| Crystal | Space group | System | measured | Method | Cell volume per atom [Å³ per atom] |
|---|---|---|---|---|---|
| cubic TiSr2GeO6 | No. 225 | - | - | SOGGA | 11.3 |
| tetragonal Ag3Te2 | No. 99 | - | - | r²SCAN | 25.1 |
| tetragonal AuCoPd2 | No. 123 | - | - | HSE | 15.0 |
| monoclinic CuScSTe | No. 12 | - | - | HSE | 22.3 |
| monoclinic Au4Cr | No. 12 | +3% equibiaxial strain in (001) | - | SevenNet-l3i5 (machine-learned potential) | 17.7 |
| Hf3In | Fmmm | - | - | HISS | 22.0 |
| orthorhombic HfGe | No. 62 | - | - | HSE | 18.2 |
| cubic Mg4SSe3 | No. 221 | [110] axis strained uniaxially by -1.6% | - | optPBE-vdW | 20.0 |
| Cs2ZnF5 | P4/mmm | +2% biaxial strain in the (001) plane | - | MS-PBEl | 23.8 |
| monoclinic AsSeCl | No. 12 | at 3 GPa | - | LDA | 21.5 |
| tetragonal Al3Cr | No. 139 | - | - | r²SCAN | 14.7 |
| trigonal Zn2SCl2 | No. 164 | - | - | PET-OMat-S+D3(BJ) (machine-learned potential) | 19.2 |
| tetragonal zirconia | - | [001] axis strained uniaxially by -2% | unstrained ZrO2 (P42/nmc): volume = 11.16 Å³/atom (diffraction) | GGA-PBEsol | 10.9 |
| tetragonal Al6RuNiRh4 | No. 139 | - | - | HSE03 | 12.9 |
| monoclinic GaIn3As2Sb2 | No. 8 | - | - | GGA-PBEsol | 29.8 |
| tetragonal InAg2Ta | No. 99 | - | - | LDA | 17.2 |